First-principles data

Cd1 O2 Zn1 (space group Cm), relaxed from Cm polymorph 2
functional: hybrid DFT (HSE06)
theoretical min. direct gap: 1.543 eV

Mo3 S4 Se4 W1 (space group P3m1), +3% [11-20] uniaxial strain, lateral dimensions fixed
functional: PBE+D3(BJ)
theoretical min. direct gap: 0.858 eV

beta-Si3N4 (space group P6_3/m), +0.75% [0001] uniaxial strain
functional: GFN1-xTB (tight binding)
theoretical min. direct gap: 5.279 eV
measured: unstrained Si3N4 (cubic spinel, Fd-3m): band gap = 4.8 eV (powder, soft X-ray absorption and emission spectroscopy)

Ag1 Al1 O8 Pt3 (space group R3m), +2% equibiaxial strain in (0001), other strain components zero
functional: DFT (PBEsol)
theoretical min. direct gap: 1.090 eV

Li2 Nb1 O6 Ta1 (space group R-3)
functional: GW (G0W0 from PBE)
theoretical min. direct gap: 4.302 eV

Br2 Cd3 Cl2 F2 (space group Fmmm), -1% [001] uniaxial strain
functional: DFT-LDA
theoretical min. direct gap: 2.125 eV

Ga2 O4 Pb1 (space group Cc)
functional: DFT-LDA
theoretical min. direct gap: 3.441 eV

Pb4 S2 Se1 Te1 (space group Pmm2)
functional: DFT-LDA
theoretical min. direct gap: 0.397 eV

Cl2 Pb1 (space group Fm-3m)
functional: GW (G0W0 from PBEsol)
theoretical min. direct gap: 5.049 eV
measured: Cl2 Pb1 (Pnma): band gap = 4.86 eV (probably a direct gap, at an unstated temperature, from optical spectra, on microcrystals embedded in NaCl)

Ba1 O6 Sr1 Zr2 (space group Amm2)
functional: HSE06@PBE
theoretical min. direct gap: 5.474 eV

Al1 In1 N2 (space group P3m1)
functional: HSE06@PBE
theoretical min. direct gap: 1.710 eV
measured: Al0.5In0.5N (alloy, wurtzite, P63mc): optical gap = 2.56 eV (film, sputtered on sapphire, degenerate n-type 10^20-10^21 cm-3, Burstein-Moss shifted)

Al1 Ca2 O6 Ta1 (space group I4/m), under 16 GPa
functional: DFT (PBE)
theoretical min. direct gap: 4.449 eV